Simulation summary

[AMSET without the carriers' screening of phonons (r2SCAN's bands fitted to HSE06's, with spin-orbit coupling)] Cs2PdC2 in P-3m1, temperature: 600, bands: hse06, carriers: electrons, doping: 19: n-type Seebeck coefficient S (10¹⁹ cm⁻³, 600 K, AMSET) = -448 μV K⁻¹, n-type PF_max at 600 K calculated with AMSET = 6.8 μW/(cm K²), (S²σ)_max along the best-performing axis (n-type, T = 600 K, AMSET) = 15.7 μW/(cm K²), best-to-worst-axis S²σ ratio at 600 K from AMSET, at the electron concentration that maximizes the best-axis S²σ = 6.5, maximum n-type thermoelectric figure of merit at 600 K for an assumed κL = 0.31
[r2SCAN+U] SrNi₆Al₆TiO₁₈ in R3̄, no. 148: cell volume per atom = 9.5 Å³ per atom
[DFT-r2SCAN] Sc₂NbC₂N in P3̄m1, no. 164: calculated band-gap energy = 0.00 eV
[r2SCAN+U] triclinic tungstic oxide in P1̄, no. 2: calculated band-gap energy = 2.24 eV; vs observed: band gap 2.75 eV (triclinic delta)
[HSE06 with spin-orbit coupling where it matters, averaged at 300 K, over all directions] WMoS₄ in P6̄m2, no. 187: direction-averaged hole mass from HSE06 = 0.67 m_0
[strained cells' levels (r2SCAN, without spin-orbit coupling)] Ba2LaAg5Se6 in C2/m: hole deformation potential = 1.7 eV
[DFT-r2SCAN] aluminogermanate sodalite Na₄Al₃Ge₃O₁₂Br: cell volume per atom = 16.3 Å³ per atom; vs observed: volume 16.35 Å³/atom (diffraction)
[DFT-r2SCAN] Ho₆MgFeNi₈Sb₈ in F4̄3m, no. 216: B0 = 100 GPa
[DFT-r2SCAN] Hf2Mo3Si in P63/mmc, (10-10) surface: work function φ = 4.35 eV
[Ziman's formula (on r2SCAN's electron-phonon coupling, with PBEsol's spin-orbit correction)] Hf₃B₃N in R3̄m, no. 166, spin-orbit: if heavy: d ln ρe-ph/dT at room temperature (r2SCAN, SOC-corrected where applicable) = 0.441 % per K
[DFT-HSE06] Na₂GeS₃ in P2₁/c, no. 14: calculated smallest direct gap = 3.64 eV
[DFT-HSE06] MoAs₂Te₂ in R3̄m, no. 166: calculated band-gap energy = 0.71 eV
[DFT-r2SCAN] hafnium oxysulfide in P2₁3, no. 198: shear modulus G = 65 GPa, Young's modulus (Y) = 170 GPa
[DFT-HSE06] wurtsalt ZnZrN₂: a-axis lattice thermal conductivity at room temperature (BTE, HSE06) = 9.47 W/(m K), bb component of the lattice thermal conductivity tensor at room temperature (BTE with HSE06 force constants) = 9.47 W/(m K), lattice thermal conductivity along the c axis at room temperature (BTE, HSE06) = 8.87 W/(m K), phonon mean free path at which the normalized cumulative κL reaches 0.5 (BTE with HSE06, T = 300 K) = 23.1 nm, average isotopically pure lattice thermal conductivity at room temperature (BTE, HSE06) = 9.49 W/(m K), Γ_4ph/Γ_total of heat-carrying modes (300 K, BTE, HSE06) = 9.0 %
[r2SCAN+rVV10] SnGeSeS in Pmc2₁, no. 26, temperature: 300: κL,c(300 K) from DFT (r2SCAN) + phonon BTE = 1.12 W/(m K)
[DFT-r2SCAN] MgAl₄Te₇ in P2₁, no. 4, (001) surface: ionization potential (IP) = 5.78 eV
[DFT-r2SCAN] BeSc2S4 in Fd-3m: total magnetic moment per atom = 0.00 μB/atom
[r2SCAN+U] La₂Cu₂O₅ in C2/c, no. 15: total magnetic moment per atom = 0.00 μB/atom
[DFT-HSE06] GeBO₃ in R3̄, no. 148: calculated smallest direct gap = 5.42 eV, calculated Eg^SOC = 4.88 eV, D_calc = 4.39 g/cc, decomposition energy ΔEd (compound minus competing phases) = 140 meV per atom
[r2SCAN+rVV10] α-tin monotelluride, (101̄1) surface: surface energy per unit area = 0.42 J m-2
[DFT-r2SCAN] LaWB₄ in Cmmm, no. 65, (131) surface: work function φ = 3.52 eV
[DFT-r2SCAN] Sr3GeO in Pnma: formation enthalpy = -1.60 eV per atom
[r2SCAN+rVV10] Zn₇(CN₂)₆(OH)F in Imm2, no. 44: cell volume per atom = 12.8 Å³ per atom
[DFT-r2SCAN] Y₄Be₄Al₃Si in P6̄m2, no. 187: B0 = 80 GPa